Calculated properties

Fe-Ni-Sn compound Fe2NiSn (#40)
functional: GGA-PBE
density: 8.738 g/cm³
mean distance to the nearest neighbour: 2.492 Å
lattice constant a: 4.270 Å
lattice constant b: 9.295 Å
lattice constant c: 5.537 Å
mean distance from the Fe site to its 12 nearest neighbours: 2.681 Å

barium selenide (BaSe3) (#113), +3% uniaxial strain along [100]
functional: PET-OMat-S (machine-learned potential)
volume: 30 Å³ per atom
measured: unstrained BaSe3 (P-421m): volume = 28.15 Å³/atom (diffraction)

tin silicide (SnSi5) (#156)
functional: DFT-LDA
shear modulus (Hill average): 45.81 GPa
Young's modulus (Hill average): 115.7 GPa
elastic constant C11: 142.8 GPa
elastic constant C12: 56.31 GPa
elastic constant C13: 40.91 GPa
elastic constant C33: 170.1 GPa

Ca2ZrTiO6 (Fm-3m)
functional: rigid-ion Morse (force field)
energy relative to the P4/mmm structure: -12.70 meV/atom

Cu-Al compound CuAl3 (#123)
functional: GGA-PBEsol
formation energy: -0.1 eV per atom

YPbPS (P4/mmm)
functional: GGA-PBE
volume: 25 Å³ per atom

Mg-Ag compound MgAg2 (#71), -2.25% uniaxial strain along [001], other dimensions held
functional: DFT-LDA
remark: without LO-TO splitting
highest zone-center phonon frequency: 256 cm⁻¹

chalcopyrite ZnSiAs2 (#122)
functional: GGA-PBEsol
mean electron effective mass: 0.34 electron masses